First-principles data

Calculations on Ga$_{2}$Sn$_{4}$BiAs [I-4] with GGA-PBEsol yield an energy of formation of 0.03 eV per atom.

With LDA, we obtain for epsilon-Ti$_{2}$N [P4$_{2}$/mnm] (remark: doubtful: it includes the strain energy of another functional's geometry) an energy of formation of -1.63 eV per atom. Experiment gives Ti2N (P42/mnm) a formation enthalpy of -397.4 kJ/mol (handbook value quoted as experimental).

Calculations on Zr$_{3}$PAs [Cmcm] with MS0 (remark: doubtful: it includes the strain energy of another functional's geometry) yield an energy of formation of -1.02 eV per atom.

Calculations on TaW [Fd-3m] with GAM (remark: doubtful: it includes the strain energy of another functional's geometry) yield an energy of formation of -0.04 eV per atom.

Calculations on HfTi$_{4}$C$_{2}$N$_{3}$ [C2/m] with r²SCAN yield an energy of formation of -1.61 eV per atom.

With MACE-MPA-0 (machine-learned potential), we obtain for Cr2CuAgSbS6 [C2] an energy of formation of -0.39 eV per atom.

Calculations on ordered In$_{0.25}$Ga$_{0.75}$P [Pm-3m] with r²SCAN yield an energy of formation of -0.01 eV per atom.

Calculations on Sc3GeTe2 [Fddd] with vdW-DF2 (remark: doubtful: it includes the strain energy of another functional's geometry) yield an energy of formation of -1.01 eV per atom.

Calculations on Pd$_{5}$PtB$_{4}$ [C2] with GGA-PBEsol yield an energy of formation of -0.20 eV per atom.

With PET-OMat-S (machine-learned potential), we obtain for MgScNi [P4/mmm] an energy of formation of -0.25 eV per atom.

Calculations on Sr$_{5}$N$_{2}$S$_{2}$ [C2/m] with SG4 yield an energy of formation of -1.15 eV per atom.

Calculations on Fe$_{2}$As$_{2}$SbP [C2/m] with GGA-PBEsol yield an energy of formation of -0.32 eV per atom.

Calculations on MgRu$_{2}$Sn$_{2}$ [P4/mbm] with r2SCAN+SOC (remark: doubtful: it includes the strain energy of another functional's geometry) yield an energy of formation of -0.14 eV per atom.

With r²SCAN, we obtain for Nb$_{2}$Ir$_{9}$Rh [P4/mmm] an energy of formation of -0.42 eV per atom.

With r²SCAN, we obtain for Rh$_{4}$Co [C2/m] (remark: doubtful: it includes the strain energy of another functional's geometry) an energy of formation of 0.04 eV per atom.

Calculations on V$_{2}$MoO$_{6}$ [P4$_{2}$/mnm] with HSE (remark: doubtful: it includes the strain energy of another functional's geometry) yield an energy of formation of -2.14 eV per atom.